DFT (r2SCAN) predicts that orthorhombic CuAuO2 (Imma) has a computed band gap of 0.0 eV.
hybrid DFT (HSE06) gives rhombohedral NaLi4NBr2 (R-3m) a computed band gap of 2.5 eV.
DFT (PBE) predicts that Rh2ZrGa (I4/mmm) has a computed band gap of 0.0 eV.
hybrid DFT (HSE06) predicts that trigonal Ge2W5As2Te10 (P3m1) has a computed band gap of 0.8 eV.
hybrid DFT (HSE06) gives rhombohedral B2O3 (R32) a computed band gap of 7.5 eV. In the lab, B2O3 (α, hexagonal, P3121) shows a band gap of 9.0 eV.
hybrid DFT (HSE06) gives monoclinic Rb2TaAgPo4 (C2) a computed band gap of 1.6 eV.
DD-r2SCANH with spin-orbit coupling predicts that claudetite (As2O3) has a computed band gap of 6.1 eV. Measurements on As2O3 (P21/c) find a band gap of 4.0 eV (monoclinic).
hybrid DFT (HSE06) gives hexagonal PbF2 (P-62c) a computed band gap of 5.0 eV. Experimentally, PbF2 (cubic, Fm-3m) has a band gap of 5.0 eV.
DD-r2SCANH gives hexagonal BeP2O6 (P6222) a computed band gap of 12.4 eV.
hybrid DFT (HSE06) predicts that orthorhombic RbCa2InBr6 (Amm2) has a computed band gap of 4.3 eV.
r2SCAN+rVV10 gives AgTaCl8 (P2/c) a computed band gap of 0.7 eV.
hybrid DFT (HSE06) predicts that tetragonal In5BiSb4 (I-4) has a computed band gap of 0.0 eV.
DFT (r2SCAN) predicts that Mg2Ni3GaO8 (Imm2) has a computed band gap of 0.0 eV.
DFT (r2SCAN) gives CsCl-type LaAg (Pm-3m) a computed band gap of 0.0 eV. In experiments on it, the band gap is 0 eV (a metal, no gap).
hybrid DFT (HSE06) gives orthorhombic CaEu2SnS4 (Cmmm) a computed band gap of 1.3 eV.
hybrid DFT (HSE06) gives orthorhombic Cs2AuCl4 (Cmmm) a computed band gap of 1.7 eV.